First-principles data

At the r2SCAN level, BiGa₃₂Al₁₅O₇₂ in No. 143 shows a mean atomic volume of 9.4 Å^3/atom.

At the r2SCAN level, the point defect Liᵢ in orthorhombic Ru₂Si₃ shows an excess volume of the cell with one added Li atom over the pristine cell of 6.9 Å3 and a change in total magnetic moment of the cell on adding one Li atom of 0.00 μB.

According to r2SCAN+rVV10, PdSnF₆ in No. 148 has a maximum on-site magnetic moment of 1.46 μB, a magnetisation μ_0M of 0.00 T and a magnetic energy difference ΔE = E_other − E_FM (lowest-energy other order) of -4 meV per magnetic atom.

At the r2SCAN level, Ta₁₁In₄ in No. 10 shows an enthalpy of formation of 0.04 eV/atom.

According to r2SCAN, FePt3Sb8 in P2/m has a G of 54 GPa and an E of 138 GPa.

At the r2SCAN+rVV10 level, Cu₂GeTeS₂ in No. 9 shows a K_0 of 73 GPa.

According to HSE06+D3, Cu₂BeGeTe₄ in No. 82 has a calculated band gap of 0.86 eV.

At the r2SCAN level, Mn₂RhSe₄ in No. 12 shows a maximum on-site magnetic moment of 3.91 μB, a magnetisation μ_0M of 0.00 T, a Fermi-level spin polarization magnitude of 0.00 % and a magnetic energy difference ΔE = E_other − E_FM (lowest-energy other order) of -72 meV per magnetic atom.

According to r2SCAN, the K₂Hf₃Se₆ (101̄) surface in No. 12 has a r2SCAN molecular adsorption energy of H₂ of -0.09 eV.

According to r2SCAN+rVV10, LaCuI in No. 164 has an exfoliation energy per unit area of 14.56 meV/Å².

At the r2SCAN+rVV10 level, Ti₂Bi in No. 139 shows a mean atomic volume of 20.4 Å^3/atom.

According to r2SCAN+U, LiCrTiO4 in Imma has a total magnetic moment per atom of 0.00 μB per atom.

According to r2SCAN, the ScNiZn (210) surface in No. 62 (nonmagnetic calculation) has a WF of 3.95 eV.

According to r2SCAN, Co₇Al₃ in No. 12 has an enthalpy of formation of -0.29 eV/atom.

At the r2SCAN level, Ba₄Au₇ScF₃₂ in No. 1 shows a calculated density of 5.81 g/cm^3, a formation energy ΔE_cp relative to the most competing phases of 23 meV per atom and a crystal binding energy relative to isolated atoms of 3.81 eV/atom.

According to DD-r2SCANH with spin-orbit coupling, ordered Hf₀.₇₅Ti₀.₂₅O₂ in No. 2 has a calculated band gap of 5.14 eV.

According to r2SCAN, the double perovskite Sr₂MgUO₆ (010) surface has an ionization potential of 5.74 eV.

According to r2SCAN, Zr2Fe3Al in P63/mmc has a particle elongation (Gibbs–Wulff construction) of 1.01, a flatness of the Wulff polyhedron of 1, a Wulff area fraction of the main facet family of 30.1 %, a mean specific surface energy of the Wulff polyhedron of 2.25 J/m², an E_form (5 nm NP) of -0.046 eV/atom and an equilibrium morphology sphericity of 0.98.

At the evGW0 level, ordered Mg₀.₁₈₇₅Cd₀.₀₆₂₅Zn₀.₇₅S in No. 217 shows a calculated band gap of 4.04 eV.

According to r2SCAN, BaAu₂Ga₂ in No. 62 has a total magnetic moment per atom of 0.00 μB per atom.

At the r2SCAN level, CaYMg₆ in No. 123 shows a total magnetic moment per atom of 0.00 μB per atom.

In the lab, UTeO5 (Pbcm) shows a volume of 15.30 Å³/atom (diffraction). At the HSE06+D3 level, schmitterite (UTeO₅) in No. 57 shows a mean atomic volume of 14.9 Å^3/atom.

At the r2SCAN level, the MnPt₆Zn₅ (131) surface in No. 65 shows a surface energy σ of 1.74 J/m².

At the r2SCAN level, the (100) surface of MnPd3Cu4 in Pmm2 shows a surface energy σ of 1.66 J/m².

According to PBEsol, the Sr₂Ag₂Al (111) surface in No. 43 has a surface energy σ of 0.69 J/m².

According to HSE06+D3, Si₂Se in No. 63 has a calculated minimum vertical gap between the valence and conduction bands of 0.41 eV, a calculated SOC-corrected band gap of 0.40 eV, a calculated density of 3.41 g/cm^3 and a formation energy ΔE_cp relative to the most competing phases of 53 meV per atom.

According to r2SCAN, Zn3WO6 in R3 has a K_0 of 142 GPa.

According to r2SCAN+rVV10, Sr2SeBr2 in P-3m1 has a K_0 of 22 GPa.

At the the study of a defect (r2SCAN, along one configuration coordinate) level, the point defect Zn_In in stannite-type CuZn₂InS₄ shows a defect emission linewidth (FWHM) at T = 300 K of 0.18 eV.

As measured, FeTi2S4 (C2/m) has a density of 3.95 g/cm³ (heideite). At the r2SCAN level, Cr3S4-type FeTi₂S₄ in No. 12 shows a calculated density of 3.92 g/cm^3, a formation energy ΔE_cp relative to the most competing phases of 2 meV per atom, a crystal binding energy relative to isolated atoms of 5.02 eV/atom and a D(E_F) of 0.39 per eV per atom.

According to r2SCAN+rVV10, the Zr₅Ga₂C₃ (011̄5) surface in No. 166 has a surface energy σ of 2.20 J/m².

Measurements on Co2TiSn (Fm-3m) find a volume of 14.02 Å³/atom (diffraction). According to r2SCAN, Heusler Co2TiSn in Fm-3m has a mean atomic volume of 13.9 Å^3/atom.